When ScInN2 (#156) (under biaxial strain of -3% in the (0001) plane, other dimensions fixed) is calculated with DFT-r2SCAN, the static dielectric constant ε_0 is 11.
When Al2PAs (#156) (+1.5% biaxial strain parallel to (0001)) is calculated with DFT-PBEsol, the static dielectric constant ε_0 is 11.
We ran DFT-PBE on HgGa2Te4 (mercury gallium telluride) (#82) (remark: doubtful) and found that its static dielectric constant ε_0 is 16.
We ran DFT-PBEsol on CdZnSSe (#25) (P = 1.5 GPa) (remark: doubtful) and found that its static dielectric constant ε_0 is 10.
When YScO3 (yttrium scandate) (#155) is calculated with DFT-PBEsol, the static dielectric constant ε_0 is 19. Experiment gives YScO3 (amorphous) a static permittivity of 17 (film).
When Rb2NiF6 (rubidium hexafluoronickelate(IV)) (#225) is calculated with DFT-PBE, the static dielectric constant ε_0 is 5.
We ran DFT-PBE on BaCu2O2 (#141) and found that its static dielectric constant ε_0 is 16.
When Tl2SiF6 (thallium hexafluorosilicate) (#225) is calculated with DFT-PBEsol (remark: doubtful), the static dielectric constant ε_0 is 19.
When paraelectric hexagonal YGaO3 is calculated with DFT-PBE, the static dielectric constant ε_0 is 27.
We ran DFT-PBEsol on ScCdInO4 (#160) (P = 10 GPa) and found that its static dielectric constant ε_0 is 12.
When InAl5P6 (#25) is calculated with DFT-r2SCAN, the static dielectric constant ε_0 is 10.
We ran DFT-r2SCAN on Li5NCl2 (#166) (uniaxial strain ∥ [1-100]: -1.5%) and found that its static dielectric constant ε_0 is 10.
We ran DFT-PBE on LiAg3Cl4 (P-43m) and found that its static dielectric constant ε_0 is 7.
When ZrSi2O6 (#5) is calculated with DFT-PBEsol, the static dielectric constant ε_0 is 5.
When InGaAl2N4 (Cm) (+1.2% uniaxial strain along [010]) is calculated with DFT-PBEsol, the static dielectric constant ε_0 is 10.
When Li2SrGeS4 (#121) (under biaxial strain of +1.6% in the (001) plane, other dimensions fixed) is calculated with DFT (LDA), the static dielectric constant ε_0 is 10.
When SnSiO4 (#65) (under biaxial strain of -3% in the (001) plane, other dimensions fixed) is calculated with DFT-r2SCAN, the static dielectric constant ε_0 is 12.
When Al3PAs2 (#44) (uniaxial strain ∥ [010]: -1%) is calculated with DFT-PBEsol, the static dielectric constant ε_0 is 11.
We ran DFT-r2SCAN on CuAlTi2O6 (R3) (remark: doubtful) and found that its static dielectric constant ε_0 is 26.
When anatase-type zirconia is calculated with DFT (LDA), the static dielectric constant ε_0 is 15. Measurements on ZrO2 (phase not stated) find a static permittivity of 25 (approximate value).
When Al3P2As (P3m1) (-0.8% biaxial strain in the (0001) plane) is calculated with DFT-PBEsol, the static dielectric constant ε_0 is 11.
When rutile hafnium oxide (#136) is calculated with DFT-PBEsol, the static dielectric constant ε_0 is 26. When HfO2 (phase not stated) is measured, the static permittivity is 25 (bulk value).
We ran DFT-PBEsol on Sr2SnZrO6 (#87) (at the lattice parameters of Sr2SnTiO6) and found that its static dielectric constant ε_0 is 19.
When zinc-blende BeS (F-43m) (-3% uniaxial strain along [001]) is calculated with DFT-r2SCAN, the static dielectric constant ε_0 is 7.
We ran DFT-PBE on ScIn2GaN4 (#156) (P = 10 GPa) (remark: doubtful) and found that its static dielectric constant ε_0 is 12.
We ran DFT-PBE on marcasite iron disulfide (#58) (under biaxial strain of +3% in the (001) plane, other dimensions fixed) (remark: doubtful) and found that its static dielectric constant ε_0 is 30. Experimentally, unstrained FeS2 (Pa-3) has a static permittivity of 24.11.
We ran DFT-PBEsol on TiSiC2 (P3m1) (on the lattice of HfSiC2) and found that its static dielectric constant ε_0 is 21.
When GaAl2PAs2 (#156) (+2% biaxial strain parallel to (0001)) is calculated with DFT-PBEsol (remark: doubtful), the static dielectric constant ε_0 is 13.
When ScGaAl2N4 (#111) (P = 5 GPa) is calculated with DFT-PBEsol, the static dielectric constant ε_0 is 10.
When LiNbMoO6 (R3) is calculated with DFT-PBE, the static dielectric constant ε_0 is 31.
We ran DFT-PBEsol on rock-salt LiBr (Fm-3m) and found that its static dielectric constant ε_0 is 13. Measurements on it find a static permittivity of 13.23 (293 K).
We ran DFT-PBEsol on CsAuTe (#51) (remark: doubtful) and found that its static dielectric constant ε_0 is 10.